DFT results

At the PET-OMat-S+D3(BJ) (machine-learned potential) level, cubic Cl6 K3 Sb1 [Fm-3m, #225] shows a volume of 33.9 Å³/atom.

At the optB88-vdW level, rhombohedral ordered SnSi1.5Ge0.5C2 [R3m, #160] shows a calculated band gap of 0.00 eV.

According to HSE06@PBE, monoclinic H2 O1 Sn2 [C2/m, #12] (under biaxial strain of -0.75% in the (010) plane) (remark: doubtful: the step to a band edge, which was taken from another method's bands, may not hold here) has a calculated smallest direct gap of 0.789 eV.

At the DFT (r2SCAN) level, cubic CaHfO3 (at p = 6 GPa) (remark: doubtful) shows a hole mass (harmonic mean over directions) of 1.242 m_e.

According to RPBE, tetragonal Cu2 O4 Zn1 [I4_1/a, #88] (remark: doubtful: it includes the strain energy of another functional's geometry) has a formation energy of -0.43 eV/atom.

According to PET-OMat-S (machine-learned potential), rhombohedral Bi2 Fe1 La1 O6 [R3, #146] has an elastic constant C11 of 136.9 GPa, an elastic constant C12 of 114.4 GPa, an elastic constant C13 of 50.25 GPa, an elastic constant C33 of 99.03 GPa and an elastic constant C44 of 23.97 GPa.

At the DFT (PBE) level, monoclinic Al8 Cu2 Mn2 Tb1 [C2/m, #12] shows a lattice constant a of 10.10 Å, a lattice constant b of 8.810 Å, a lattice constant c of 5.155 Å and a β of the conventional cell of 120.1 °.

At the DFT (PBEsol) level, cubic Ag1 Br6 K2 Mo1 [Fm-3m, #225] shows a largest spin moment on one atom of 2.398 μB.

According to DFT (LDA), trigonal Bi1 In1 Ni1 Zn1 [P3m1, #156] (under biaxial strain of +0.5% in the (0001) plane) has a calculated band gap of 0.00 eV.

At the SevenNet-l3i5 (machine-learned potential) level, rhombohedral Ag1 Au4 In1 [R3, #146] (under biaxial strain of -1% in the (0001) plane) shows a volume of 18.7 Å³/atom.

At the SevenNet-l3i5 (machine-learned potential) level, a sheet of GeAsSe (+2% uniaxial strain in its plane, at right angles to a shortest lattice vector, other dimensions held) (remark: without LO-TO splitting) shows a highest zone-center phonon of 271 cm-1.

As measured, Pd (Fm-3m) has a volume of 14.71 Å³/atom (diffraction). At the EAM (force field) level, dhcp Pd [P6_3/mmc, #194] shows a volume of 14.8 Å³/atom.

At the WC level, tetragonal B1 Ca1 Pt6 Zr1 [P4mm, #99] shows a density of states within about 0.2 eV of the Fermi level of 0.281 states/eV per atom.

At the DFT (PBEsol) level, orthorhombic Ga2 In1 P1 Sb2 [Imm2, #44] (under uniaxial strain of +2.4% in the [100] direction) shows a longest distance from In to its first shell of neighbours of 2.782 Å and a mean transverse strain of -0.618 %.

At the LAK level, rhombohedral ordered YIn0.5Ga0.5O3 [R3, #146] (at p = 8 GPa) shows a volume of 12.6 Å³/atom.

According to PBE+D3(BJ), In4Se3S [P3m1] (-1.5% biaxial strain in the (0001) plane) has a hole mass (harmonic mean over directions) of 0.216 m_e, an energy relative to the unstrained cell of 3.844 meV/atom and a mean in-plane stress, positive in tension of -1.275 GPa.

At the DFT (LDA) level, SiSn [R-3m] shows a density of states within about 0.2 eV of the Fermi level of 0.231 states/eV per atom and a mean Fermi velocity of 4.501 10⁵ m/s.

At the MACE-MPA-0 (machine-learned potential) level, tetragonal Ga2 N1 P1 [P-4m2, #115] shows a lowest optical phonon at the zone centre (negative if imaginary) of 108.4 cm⁻¹.

In experiments on Ga1 N1 (P63mc), the volume is 11.52 Å³/atom (diffraction). According to r2SCAN+rVV10, hexagonal Ga1 N1 [P-6m2, #187] has a volume of 13.2 Å³/atom.

At the PET-OMat-S (machine-learned potential) level, GeInGaSe4 [I-4m2] shows a lowest optical phonon at the zone centre (negative if imaginary) of -108.8 cm⁻¹.

Experimentally, CdAl2S4 (I-4) has a volume of 22.82 Å³/atom (diffraction). At the DFT (PBE) level, defect chalcopyrite CdAl2S4 shows a volume of 23.3 Å³/atom.

According to DFT (PBE), monoclinic CoGe has a density of states within about 0.2 eV of the Fermi level of 0.523 states/eV per atom.

According to DFT (PBE), cubic As2 O7 Pb2 [Fd-3m, #227] has a volume of 13.0 Å³/atom.

According to DFT (PBEsol), rhombohedral ordered Zr0.75Ti0.25N [R-3m, #166] (under biaxial strain of -3% in the (0001) plane) has a volume of 10.8 Å³/atom.

According to BLYP, orthorhombic ordered Hf0.5Zr0.5O2 [Pmmn, #59] (under uniaxial strain of +3% in the [010] direction) has a calculated band gap of 4.05 eV.

According to DFT (PBEsol), La2Lu2N3F3 [Pm] has a volume of 15.4 Å³/atom.

According to Stillinger-Weber (force field), a 2D sheet of Mo1 Se1 Te1 (-3% uniaxial strain along the shortest lattice vector) has a lowest optical phonon at the zone centre (negative if imaginary) of 136.1 cm⁻¹.

According to PET-OMAD-S (machine-learned potential), hexagonal Mo3 Na1 O9 [P6/mmm, #191] has an elastic constant C44 of 48.23 GPa.

At the DFT (r2SCAN) level, Zr2CSn MAX phase [P6_3/mmc, #194] (under biaxial strain of -0.75% in the (0001) plane) shows a density of states within about 0.2 eV of the Fermi level of 0.390 states/eV per atom, an energy relative to the unstrained cell of 1.655 meV/atom and a mean in-plane stress, positive in tension of -1.823 GPa.

Measurements on SiC (P3m1) find a volume of 10.34 Å³/atom (diffraction). At the PET-OMat-S (machine-learned potential) level, 33R-SiC shows a volume of 10.5 Å³/atom.

At the PET-OMAD-S (machine-learned potential) level, rhombohedral C2 Ti1 V1 [R-3m, #166] (under biaxial strain of -2% in the (11-20) plane) shows an energy relative to the unstrained cell of 12.76 meV/atom and a mean in-plane stress, positive in tension of -11.62 GPa.

According to DFT (r2SCAN), trigonal Co1 Ni2 [P-3m1, #164] (sheared by +6.75% between the [1-100] and [0001] axes) has a mean distance to the nearest neighbour of 2.427 Å, a shortest distance from Ni to its first shell of neighbours of 2.427 Å and a longest distance from Ni to its first shell of neighbours of 2.554 Å.